Calculated properties

Measurements on Te (hexagonal-rhombohedral, metallic, P3121) at ambient pressure find a density of 6.24 g/cm³.
Task: estimate the r2SCAN result for cubic Te [Pm3̄m] (P = 1.5 GPa).
Answer: lattice constant a 3.160 Å, density 6.712 g/cm³ and mean distance to the nearest neighbour 3.160 Å

Experiment gives ScPb2TaO6 (Fm-3m) at ambient pressure a = 8.136 Å (powder X-ray diffraction).
Task: estimate the HSE06 result for cubic ScPb2TaO6 [Fm-3m] (at 3 GPa).
Answer: lattice constant a 8.085 Å, density 9.253 g/cm³, mean distance to the nearest neighbour 2.159 Å, shortest distance from Ta to its first shell of neighbours 1.972 Å, longest distance from Ta to its first shell of neighbours 1.972 Å and change in volume -1.656 %

Task: estimate the r2SCAN result for rhombohedral LiTiPb₂O₆ (lithium titanium lead oxide) [R3] (+1.5% strain applied along the [11̄00] axis).
Answer: lattice constant a 5.504 Å, lattice constant c 14.65 Å, density 7.404 g/cm³, mean distance to the nearest neighbour 2.023 Å, shortest distance from Pb to its first shell of neighbours 2.138 Å and longest distance from Pb to its first shell of neighbours 2.369 Å

As measured, ZrO2 (Pbca) has a = 10.086, b = 5.261, c = 5.091 Å (powder, time-of-flight neutron diffraction, on the paper's own axes). As measured, ZrO2 (monoclinic, P21/c) has a density of 5.65 g/cm³.
Q: What does r2SCAN give for orthorhombic-I ZrO2 [Pbca]?
A: The lattice constant a is 5.101 Å, the lattice constant b is 10.10 Å, the lattice constant c is 5.273 Å, the density is 6.027 g/cm³, the mean distance to the nearest neighbour is 2.088 Å and the shortest distance from O to its first shell of neighbours is 2.053 Å.